Simulation summary

compound  symmetry  system  method  remark  result  lab value
BeAg2GeS4  #121  -  GGA-PBEsol  -  volume per atom 19.2 A^3/atom  -
SnSe2  #122  -4.5% uniaxial strain along [110], other dimensions held  DD-RSH-CAM  -  calculated min. direct gap 2.611 eV  unstrained SnSe2 (P-3m1): smallest direct gap = 1.62 eV (optical measurement)
LaYCu2Si2  #164  -  GGA-PBEsol  -  electronic density of states near the Fermi level (within about 0.2 eV) 0.358 states/eV per atom; G_VRH 58.36 GPa; polycrystalline Young's modulus (Hill) 145.8 GPa; C11 200.1 GPa; C12 52.80 GPa; C13 69.90 GPa  -
fluorite-type SnO2  -  -  HSE  -  calculated band gap 1.82 eV  SnO2 (phase not stated): band gap = 3.6 eV (bulk, approximate)
L12 NbIr3  -  at 2 GPa  GGA-PBEsol  without LO-TO splitting  highest-frequency Γ mode without LO–TO splitting 177 1/cm  -
TaCu2Al  #123  on the lattice of TaCo2Al  MGGAC  -  calculated band gap 0.00 eV  -
Lu2ZrN3  #164  -  HSE  -  E_f -1.89 eV/atom  -
R-Nb2O5  -  -  HSE  -  calculated band gap 3.62 eV  Nb2O5 (phase not stated): band gap = 3.4 eV (approximate)